Computed values

When Mn₂HgSn (C2/m) is calculated with r2SCAN+rVV10, the calculated electronic band gap is 0.00 eV.

We ran revTPSS on full-Heusler Co₂FeGe and found that its formation energy from the elements is -0.25 eV atom⁻¹. In experiments on Co2FeGe (Fm-3m), the formation enthalpy is -46.39 kJ/mol (powder, 298 K, high-temperature direct synthesis calorimetry).